Li2SeO4·H2O (P21): calculated and measured properties

Formation energy
- calculated, r²SCAN+rVV10: -1.439 eV/atom
- calculated, PBE: -1.328 eV/atom
- calculated, MACE-MPA-0 (machine-learned potential): -1.482 eV/atom
- calculated, PBE+D3(BJ): -1.376 eV/atom
- calculated, r2SCAN: -1.41 eV/atom
- calculated, PBEsol: -1.398 eV/atom
- experiment: -1420 kJ/mol for Li2SeO4(H2O), or -1.4717 eV/atom (formation enthalpy, single crystal, 298.15 K, solution calorimetry)
- experiment: -1419 kJ/mol for Li2H2SeO5, or -1.471 eV/atom (formation enthalpy, 298.15 K, National Bureau of Standards evaluation of thermochemical measurements)

Density
- calculated, PBEsol: 2.584 g/cm³
- calculated, r2SCAN: 2.6 g/cm³
- calculated, PBE: 2.44 g/cm³
- calculated, r²SCAN+rVV10: 2.67 g/cm³
- experiment: 2.56 g/cm³ (298 K)
- experiment: 2.565 g/cm³

Volume
- calculated, PBE+D3: 11.11 Å³/atom
- calculated, r2SCAN: 11.17 Å³/atom
- calculated, PBE: 11.89 Å³/atom
- calculated, r²SCAN+D4: 10.88 Å³/atom
- calculated, r²SCAN+rVV10: 10.8 Å³/atom
- calculated, MACE-MPA-0 (machine-learned potential): 12.04 Å³/atom
- calculated, PBEsol: 11.24 Å³/atom
- calculated, PBE+D3(BJ): 11.12 Å³/atom
- experiment: 11.30 Å³/atom (293 K, diffraction)